Simulation summary

| compound | space group | case | theory | remark | result | experiment |
|---|---|---|---|---|---|---|
| Ba2TiOF6 | C2/m | - | r²SCAN+U+rVV10 | - | elastic shear modulus 23 GPa; elastic modulus (E) 61 GPa | - |
| RbLiCdTe2 | I-4m2 | - | r²SCAN+rVV10 | - | lattice contribution to the thermal conductivity along a at 300 K (Boltzmann transport, r2SCAN functional) 1.30 W/(m·K); κ_L along b at 300 K (r2SCAN, phonon BTE) 1.30 W/(m·K); lattice thermal conductivity along [001] at 300 K obtained by solving the BTE with r2SCAN force constants 0.72 W/(m·K); Λ at κ_cum/κ_L = 0.5 (r2SCAN phonon BTE, 300 K) 17.1 nm; r2SCAN-BTE orientationally averaged lattice thermal conductivity at 300 K in the isotopically pure limit 1.12 W/(m·K); 4-phonon to total scattering rate ratio for heat-carrying modes (phonon BTE, r2SCAN, 300 K) 21.0 % | - |
| CdZnTeSe | R3m, no. 160 | - | r²SCAN+rVV10 | - | elastic shear modulus 19 GPa; elastic modulus (E) 51 GPa | - |
| CaFeGe2O6 | C2/c | - | r²SCAN+U | - | largest atomic magnetic moment 3.48 Bohr magnetons; saturation magnetisation μ_0M_s 0.00 T; energy gain of the FM state over the most stable alternative spin configuration -3 meV per magnetic atom | ordered moment = 4.4 μB (for Fe, 4 K, neutron powder diffraction) |
| Pb₄SiS₆ | Cc, no. 9 | - | HSE06 hybrid DFT | - | calculated E_g 2.31 eV | - |
| LaRhGa4 | Pmma | - | r2SCAN meta-GGA | - | calculated E_g 0.00 eV | - |
| Gd₂Mo₃O₁₂ | P4̄2₁m, no. 113 | - | r²SCAN, with HSE06's ε∞ | - | ε(0) 8.4 | Gd2Mo3O12 (Pba2): static permittivity = 9.5 (298 K, clamped (constant strain), at 1 kHz) |
| Ta₂W₃Re₂ | I4/mmm, no. 139 | - | r2SCAN meta-GGA | - | total magnetic moment per atom 0.00 μB per atom | - |
| (0 2 1)-oriented Na₂PdSe₂ surface | Cmc2₁, no. 36 | - | r²SCAN+rVV10 | - | γ_surf 0.50 J/m² | - |
| PbBi₂O₅ | Pnma, no. 62 | - | r²SCAN+rVV10 | - | volumetric mass density 9.30 g/cm³; formation energy with respect to competing phases 77 meV atom⁻¹; energy of cohesion 3.97 eV atom⁻¹ | - |
| ZnBeGe₂N₄ | Pc, no. 7 | - | r2SCAN meta-GGA | - | V/N 10.2 Å3/atom | - |
| KAg₂SbS₄ | I4̄2m, no. 121 | - | r²SCAN+rVV10 | - | total magnetic moment per atom 0.00 μB per atom | - |
| CaCu₂Si₂ | I4/mmm, no. 139 | - | r2SCAN meta-GGA | - | E_form -0.43 eV atom⁻¹ | - |
| Ba₂ZnTeO₆ | C2/m, no. 12 | - | r²SCANh | - | ε(0) 17.8 | - |
| Sr₂BiVO₆ | Cmc2₁, no. 36 | - | r²SCAN+U | - | E_form -2.67 eV atom⁻¹ | - |
| MgGa2SiN4 | I-42m | - | HISS | - | calculated electronic band gap at the HISS level 5.18 eV; calculated smallest vertical gap relative to the band gap E_g, both from HISS 0.15 eV | - |
| BaGe₂O₅ | Cmce, no. 64 | - | phonons at Γ and the response to a field (r²SCAN+rVV10) | - | static dielectric constant ε_s (AMSET input) 12.9; effective polar optical phonon energy ħω_po 54 meV | - |
| ZnInGaTe₄ | I4̄, no. 82 | gap: own, wavelength: 589, thickness: 500 | r2SCAN meta-GGA | - | calculated offset of the absorption edge above E_g 0.05 eV; calculated E_P at the smallest direct gap 5.52 eV; RI at 589 nm 3.39; 589 nm birefringence 0.054 | - |
| (0 0 1)-oriented InNb₃O₉ surface | P2₁, no. 4 | - | r2SCAN meta-GGA | - | γ_surf 1.00 J/m² | - |
| NbFeB | P6̄2m, no. 189 | - | r2SCAN meta-GGA | - | E_form -0.51 eV atom⁻¹ | - |
| CuNi₃O₆ | Cmmm, no. 65 | - | r²SCANh | - | V/N 9.0 Å3/atom | - |
| Zr₅O₂N | C2/c, no. 15 | - | linear response in r²SCAN | - | electron-phonon coupling constant λ 0.468 | - |
| Na4IrO4 | I4/m | - | r2SCAN meta-GGA | - | elastic shear modulus 29 GPa; elastic modulus (E) 73 GPa | - |
| Mg₂ZnS₃ | Cmc2₁, no. 36 | temperature: 300, mass of: Zn, mass: 24.3 | Boltzmann equation in r²SCAN+rVV10, with Zn's mass set to 24.3 | - | Tr(κ_ph)/3 at T = 300 K from the phonon Boltzmann equation at the r2SCAN level, with one atomic species assigned a different mass 27.52 W/(m·K); r2SCAN Boltzmann-transport lattice thermal conductivity κ_l along the best-conducting direction at 300 K after mass substitution on one element 28.84 W/(m·K); lattice thermal conductivity along the least conductive direction at 300 K (BTE, r2SCAN, one element's atomic mass modified) 25.34 W/(m·K); κ_L,max/κ_L,min at 300 K (r²SCAN, BTE, mass of one element modified) 1.14; isotopically pure average lattice thermal conductivity at 300 K (r2SCAN, BTE, one element's mass changed) 28.73 W/(m·K); average frequency-normalised phonon broadening at 300 K from Boltzmann transport in r2SCAN with a modified mass for one element 0.71 % | - |
| alpha-SrSiO₃ | - | - | HSE06 hybrid DFT | without LO-TO splitting | ω_max(Γ) 1156 cm^-1 | - |
| Co3Ni | Pm-3m | - | r2SCAN meta-GGA | - | volumetric mass density 9.14 g/cm³; formation energy with respect to competing phases 14 meV atom⁻¹; energy of cohesion 4.72 eV atom⁻¹; electronic density of states at the Fermi level N(E_F) 0.73 per eV per atom | - |
| Ba₂In₂O₅ | Ima2, no. 46 | - | r2SCAN meta-GGA | - | calculated smallest direct band-gap energy E_g,dir 1.41 eV | optical gap = 2.94 eV (at an unstated temperature, by diffuse reflectance spectroscopy, on a polycrystal) |
| Nb₆Zn₇ | R3̄m, no. 166 | - | r2SCAN meta-GGA | - | width of the spectral range with hyperbolic behavior 0.00 eV; CIELAB chroma 5; color coordinate L* 80.1; redness (a*) 0.00; color coordinate b* 5; lowest plasma energy ħω_p over all polarisations 2.18 eV | - |
| VCoGe | Pnma | - | r2SCAN meta-GGA | - | V/N 13.0 Å3/atom | - |
| LaRu₂Al₁₀ | Cmcm, no. 63 | - | r²SCAN, from the Fermi surface | - | average Drude plasma frequency 2.21 eV | - |
| Mg3ZnSe4 | Pmn21 | temperature: 900, bands: hse06, carriers: holes, doping: 19 | strained cells' stresses (r²SCAN+rVV10) | - | AMSET input longitudinal modulus 79 GPa | - |
| chalcopyrite CuBSe₂ | I4̄2d, no. 122 | - | HSE06 hybrid DFT | - | total magnetic moment per atom 0.00 μB per atom | - |